First-principles data

At the PBE level, La2HfN2S2 [P-6m2] shows a volume per atom of 20.4 Å³ per atom.
At the PBEsol level, ordered Ge₀.₅Sn₀.₅O₂ [Cmmm] (+1.5% uniaxial strain along [010]) shows a volume per atom of 10.9 Å³ per atom.
At the MACE-MPA-0 (machine-learned potential) level, Al₂GaP₃ [P3m1] shows a volume per atom of 20.8 Å³ per atom.
According to PET-MAD-S 1.6 (machine-learned potential), Ag2ClBr [Imma] (+2.4% biaxial strain in the (001) plane) has a volume per atom of 23.1 Å³ per atom.
According to r2SCAN, TeSe₃ [Fmmm] has a volume per atom of 25.2 Å³ per atom.
At the PBE level, Ba3SrO4 [Pm-3m] (+1.5% uniaxial strain along [001]) shows a volume per atom of 20.8 Å³ per atom.
According to PET-MAD-S 1.6 (machine-learned potential), Ba₄P₂FCl [C2/m] (-0.5% biaxial strain in the (010) plane) has a volume per atom of 32.6 Å³ per atom.
At the GFN1-xTB (tight binding) level, ordered In₀.₅Ga₀.₅N [P3m1] (-1.5% uniaxial strain along [11-20]) shows a volume per atom of 14.9 Å³ per atom.
According to revPBE, TiAgSc₂N₄ [P6̄m2] (-1% biaxial strain in the (0001) plane) has a volume per atom of 13.3 Å³ per atom.
At the rev-vdW-DF2 level, GeS [R3m] shows a volume per atom of 20.4 Å³ per atom. Experimentally, GeS (Pnma) has a volume of 20.48 Å³/atom (diffraction).
At the PBEsol level, Cs2HgS2O6 [R-3m] shows a volume per atom of 17.8 Å³ per atom.
At the r2SCAN level, B2 FeCo [Pm3̄m] shows a volume per atom of 11.4 Å³ per atom. Measurements on FeCo (Pm-3m) find a volume of 11.66 Å³/atom (diffraction).